* BaZrO3 (space group R-3): r2SCANh calculated bandgap 5.72 eV [measured: BaZrO3 (cubic perovskite, Pm-3m): band gap 4.8 eV (powder, UV-visible spectroscopy)]
* PtBiS (space group P2_13): DFT (PBEsol) near-Fermi-level density of states (DOS, window half-width ≈ 0.4 eV) 0.445 states/eV per atom, GH 37.17 GPa, VRH Young's modulus 100.5 GPa, elastic stiffness coefficient c11 174.1 GPa, elastic stiffness coefficient c12 82.04 GPa, elastic stiffness coefficient c44 32.22 GPa
* Ta2W3Si10 (space group C2/m), (100) surface plane, 12.5 Å thick: WC work function φ 4.65 eV
* MgVRu2 (space group P4/mmm): PET-MAD-S 1.6 (machine-learned potential) (remark: without LO-TO splitting) highest Γ-point phonon frequency 345 1/cm